## monoclinic K$_{3}$Ni$_{4}$Cr$_{2}$F$_{18}$ [C2, monoclinic]
r²SCAN+U+rVV10 results
density: 3.35 g/cm³
energy above competing phases: 65 meV/atom

## monoclinic Sr$_{3}$MgSn$_{2}$ [P2$_{1}$/m, monoclinic]
r2SCAN results
volume: 34.0 Å³/atom

## cubic Hg$_{4}$SeF$_{6}$ [Fd$\bar{3}$m, cubic]
DD-r²SCANH with spin-orbit coupling results
excess of the least direct gap over the band gap by DD-r2SCANH: 0.00 eV

## rhombohedral Cs$_{4}$Sn$_{3}$Br$_{12}$ [R$\bar{3}$m, rhombohedral], temperature: 300, doping: 20
a constant relaxation time in r²SCAN with spin-orbit coupling results
Seebeck coefficient with 10²⁰ electrons per cm³ at 300 K from the bands alone: -121 μV/K
Seebeck coefficient with 10²⁰ holes per cm³ at 300 K from the bands alone: 220 μV/K

## cubic Cu$_{4}$VSCl$_{6}$ [F$\bar{4}$3m, cubic]
r²SCAN+U results
density: 3.29 g/cm³
energy above competing phases: 19 meV/atom
states at Fermi level: 0.23 per eV per atom

## Cs2HgF4 [I4/mmm]
r2SCAN results
density: 5.75 g/cm³
energy above competing phases: -20 meV/atom
cohesive energy: 3.17 eV/atom

## tetragonal KNi$_{5}$BeAs$_{2}$ [P4/mmm, tetragonal]
r2SCAN results
volume: 15.0 Å³/atom

## triclinic Cr$_{4}$O$_{11}$ [P1, triclinic]
r2SCAN results
largest atomic moment: 1.57 μB
magnetisation: 0.00 T
lead of parallel spins over the best other order: -14 meV per magnetic atom

## tetragonal ScVGe [I4/mmm, tetragonal]
r2SCAN results
largest atomic moment: 0.19 μB
magnetisation: 0.00 T
size of the spin polarisation at Fermi level: 0.0 %
lead of parallel spins over the best other order: -6.7 meV per magnetic atom

## monoclinic La$_{2}$CoTcO$_{6}$ [P2$_{1}$/c, monoclinic]
r²SCAN+U results
energy of formation: -2.75 eV/atom

## cubic disodium molybdate (Na$_{2}$MoO$_{4}$) [Fd$\bar{3}$m, cubic]
an optimally tuned hybrid with spin-orbit coupling results
theoretical band gap: 7.25 eV
measured: optical gap = 4.57 eV (absorption edge from [F(R)hv]^2 plot, UV-Vis diffuse reflectance)

## hexagonal SrFeO(BO$_{3}$) [P$\bar{6}$, hexagonal]
r²SCAN+U results
energy of formation: -2.59 eV/atom

## orthorhombic RbY$_{2}$Te$_{5}$ [Fmm2, orthorhombic]
r²SCAN+rVV10 results
density: 5.42 g/cm³
energy above competing phases: 204 meV/atom
cohesive energy: 3.92 eV/atom
states at Fermi level: 0.37 per eV per atom

## CsPdF5 [P1], no spin
r²SCAN+rVV10 results
volume: 16.7 Å³/atom

## rhombohedral K$_{4}$ZnBi$_{2}$ [R$\bar{3}$m, rhombohedral]
PBE results
volume: 46.2 Å³/atom
measured: K4ZnBi2 (C2221): volume = 40.82 Å³/atom (293 K, diffraction)

## orthorhombic SrAg$_{2}$SnSe$_{4}$ [I222, orthorhombic]
HSEsol results
net moment: 0.00 μB/atom

## Hf2Fe3Co3B4 [P6/mmm]
r2SCAN results
largest atomic moment: 1.77 μB
magnetisation: 0.00 T
size of the spin polarisation at Fermi level: 0.0 %
lead of parallel spins over the best other order: -15 meV per magnetic atom

## monoclinic Al(CO$_{3}$)(OH) [P2$_{1}$, monoclinic]
HSE06 results
volume: 10.6 Å³/atom

## RaOs2O6 [R3]
r2SCAN results
energy of formation: -1.62 eV/atom

## rhombohedral barium zirconium borate (BaZr(BO$_{3}$)$_{2}$) [R$\bar{3}$, rhombohedral]
r²SCANh results
theoretical band gap: 5.84 eV

## rhombohedral Li$_{5}$Ga$_{2}$Al$_{3}$O$_{10}$ [R3m, rhombohedral]
HSE06 results
theoretical band gap: 6.67 eV

## orthorhombic Zn$_{2}$BeO$_{3}$ [Cmc2$_{1}$, orthorhombic]
PBE results
bulk modulus: 152 GPa

## triclinic PtSnBr$_{4}$Cl$_{2}$ [P1, triclinic]
rev-vdW-DF2 results
volume: 29.3 Å³/atom

## hexagonal MnZn$_{3}$ [P6$_{3}$/mmc, hexagonal]
r2SCAN results
net moment: 0.91 μB/atom